* TiCdLiNaO₄ [I4̄, #82], ε_biax = +3% in the (001) plane: DFT-PBEsol cell volume per atom 13.2 Å3/atom
* Al₆Ir₂CoTi₃ [Cmmm, #65]: DFT-PBEsol cell volume per atom 14.3 Å3/atom
* MoNbS₃Se [P3m1, #156]: DFT (LDA) cell volume per atom 18.0 Å3/atom
* Ga₄Ta₂Zr [I4/mmm, #139]: MS2 cell volume per atom 16.8 Å3/atom
* Al₄BaGe₂Si [P4/mmm, #123]: SevenNet-l3i5 (machine-learned potential) (remark: doubtful: it relaxed to a cell whose proportions differ from the given one's by over 8%) cell volume per atom 22.5 Å3/atom
* Na₂SiSeO₆ [R3, #146]: DFT-r2SCAN cell volume per atom 10.5 Å3/atom
* TlZnCsCl₄ [I4mm, #107]: r²SCAN+SOC cell volume per atom 29.9 Å3/atom
* In₅P₃As₂ [Imm2, #44]: DFT-r2SCAN cell volume per atom 26.8 Å3/atom
* GaAlMn₂LaC [P4mm, #99]: MACE-MPA-0 (machine-learned potential) cell volume per atom 15.3 Å3/atom
* AlBAs₂ [P4̄m2, #115]: DFT-PBEsol cell volume per atom 18.0 Å3/atom
* B19 PtV, +3% strain applied along the [001] axis: DFT-r2SCAN cell volume per atom 14.2 Å3/atom; vs lab value: unstrained PtV (P4/mmm): volume 14.08 Å³/atom (diffraction)
* Bi₃AlIn₂ [Cm, #8]: PET-OMAD-S (machine-learned potential) cell volume per atom 27.9 Å3/atom
* Nb₂Ta₃VC₆ [P3m1, #156]: DFT-PBEsol cell volume per atom 10.6 Å3/atom
* Cr₃Ta₄ [P6/mmm, #191], +1.2% strain applied along the [0001] axis: DFT-HSE06 cell volume per atom 15.3 Å3/atom
* PdNi₃Ru₄P₄ [P4̄3m, #215]: DFT-r2SCAN cell volume per atom 13.2 Å3/atom
* TaAs [I4₁md, #109], under 8 GPa: optB88-vdW cell volume per atom 17.0 Å3/atom